Simulation summary

Al2MoRu3 (Cmmm, #65) by GGA-PBEsol (remark: without LO-TO splitting) → maximum zone-center phonon frequency (no LO-TO splitting) 343 1/cm
AgCuTi2 (P4mm, #99), in the unit cell of Hf2AgCu by GGA-PBEsol (remark: without LO-TO splitting) → maximum zone-center phonon frequency (no LO-TO splitting) 242 1/cm
AlPd5 (C2/m, #12), in the unit cell of Pd5Sn by r²SCAN (remark: without LO-TO splitting) → maximum zone-center phonon frequency (no LO-TO splitting) 199 1/cm
AgF6RbTi (P312, #149) by HSE (remark: without LO-TO splitting) → maximum zone-center phonon frequency (no LO-TO splitting) 598 1/cm
GeNbPd (I4/mmm, #139) by GGA-PBEsol (remark: without LO-TO splitting) → maximum zone-center phonon frequency (no LO-TO splitting) 267 1/cm
CFKO3Sr (P-6m2, #187) by GGA-PBEsol (remark: without LO-TO splitting) → maximum zone-center phonon frequency (no LO-TO splitting) 1434 1/cm
AlCuNiZr (F-43m, #216), (001)-plane biaxial strain: +1.5% by HSE (remark: without LO-TO splitting) → maximum zone-center phonon frequency (no LO-TO splitting) 285 1/cm
scandium(III) selenide (Pnma, #62) by SevenNet-l3i5 (machine-learned potential) (remark: without LO-TO splitting) → maximum zone-center phonon frequency (no LO-TO splitting) 265 1/cm
MnMo2Re (F-43m, #216) by GGA-PBEsol (remark: not the ground state; without LO-TO splitting) → maximum zone-center phonon frequency (no LO-TO splitting) 219 1/cm
AgGa3As2S2 (P-4m2), on the lattice of AgGa3As2Se2 by r²SCAN (remark: without LO-TO splitting) → maximum zone-center phonon frequency (no LO-TO splitting) 312 1/cm
AgAl4Mg (C2/m, #12), (001)-plane biaxial strain: +2.4% by r²SCAN (remark: without LO-TO splitting) → maximum zone-center phonon frequency (no LO-TO splitting) 325 1/cm
Ga4AsPSb2 (I-4), +1.5% uniaxial strain along [100] by HSE (remark: without LO-TO splitting) → maximum zone-center phonon frequency (no LO-TO splitting) 342 1/cm
CaO8PdV2 (P-3, #147), in the unit cell of BaV2PdO8 by r²SCAN (remark: without LO-TO splitting) → maximum zone-center phonon frequency (no LO-TO splitting) 936 1/cm
Al3Ga2P2Sb3 (R3m, #160), under 1.5 GPa by r²SCAN (remark: without LO-TO splitting) → maximum zone-center phonon frequency (no LO-TO splitting) 392 1/cm
B-type yttrium oxide, uniaxial ε_[100] = +2.25%, ε_⊥ = 0 by SevenNet-0+D3(BJ) (machine-learned potential) (remark: without LO-TO splitting) → maximum zone-center phonon frequency (no LO-TO splitting) 582 1/cm [lab value: unstrained Y2O3 (Ia-3): highest zone-centre phonon = 592 cm⁻¹ (powder, Raman)]
AlCZr2 (R3m, #160), in the unit cell of Ti2AlC by HSE (remark: without LO-TO splitting) → maximum zone-center phonon frequency (no LO-TO splitting) 717 1/cm
KNbO3 (Amm2) by r2SCAN+D3(BJ)-ATM (remark: without LO-TO splitting) → maximum zone-center phonon frequency (no LO-TO splitting) 598 1/cm [lab value: highest zone-centre phonon = 600 cm⁻¹ (orthorhombic perovskite, ceramic, 300 K, Raman)]
PPtRu (F-43m, #216) by r²SCAN (remark: without LO-TO splitting) → maximum zone-center phonon frequency (no LO-TO splitting) 313 1/cm
FeKO6Sc2 (R-3, #148) by r²SCAN (remark: without LO-TO splitting) → maximum zone-center phonon frequency (no LO-TO splitting) 740 1/cm
C2HfSi (P63mc, #186) by GGA-PBEsol (remark: without LO-TO splitting) → maximum zone-center phonon frequency (no LO-TO splitting) 838 1/cm
AcAgOSe (P4/nmm, #129), (110)-plane biaxial strain: +1% by r²SCAN (remark: without LO-TO splitting) → maximum zone-center phonon frequency (no LO-TO splitting) 423 1/cm
BiPSc2 (P63/mmc, #194), under 1.5 GPa by vdW-DF-cx (remark: without LO-TO splitting) → maximum zone-center phonon frequency (no LO-TO splitting) 339 1/cm
NSbTe (P21/c, #14), (001)-plane biaxial strain: +1% by HSE06+D3(BJ) (remark: without LO-TO splitting) → maximum zone-center phonon frequency (no LO-TO splitting) 2462 1/cm
VMnGa (I4mm), on the lattice of VMnAl by GGA-PBEsol (remark: without LO-TO splitting) → maximum zone-center phonon frequency (no LO-TO splitting) 344 1/cm
infinite-layer CuO2Sr (P4/mmm, #123), ε_biax = +1.6% in the (001) plane, all other strains zero by optPBE-vdW (remark: without LO-TO splitting) → maximum zone-center phonon frequency (no LO-TO splitting) 429 1/cm [lab value: unstrained CuO2Sr (Cmcm): highest zone-centre phonon = 580 cm⁻¹ (single crystal, polarized far-infrared reflectivity fit)]
Br2GdH (P63/mmc, #194), in the unit cell of ErHBr2 by rVV10 (remark: without LO-TO splitting) → maximum zone-center phonon frequency (no LO-TO splitting) 1139 1/cm
Cd3MgS2Se2 (R3m, #160), (0001)-plane biaxial strain: -2% by r²SCAN (remark: without LO-TO splitting) → maximum zone-center phonon frequency (no LO-TO splitting) 319 1/cm
As4CdGa4S (R3m, #160) by GGA-PBEsol (remark: without LO-TO splitting) → maximum zone-center phonon frequency (no LO-TO splitting) 343 1/cm
AlZn2 (I4/mmm, #139) by optB88-vdW (remark: without LO-TO splitting) → maximum zone-center phonon frequency (no LO-TO splitting) 312 1/cm
Al2CNOY (R-3m, #166) by GGA-PBEsol (remark: without LO-TO splitting) → maximum zone-center phonon frequency (no LO-TO splitting) 759 1/cm
ruthenium diselenide (P42/mnm, #136) by HSE (remark: without LO-TO splitting) → maximum zone-center phonon frequency (no LO-TO splitting) 293 1/cm
GeI2Sr4Te (P2/m, #10), uniaxial ε_[100] = +3%, ε_⊥ = 0 by GGA-PBEsol (remark: without LO-TO splitting) → maximum zone-center phonon frequency (no LO-TO splitting) 158 1/cm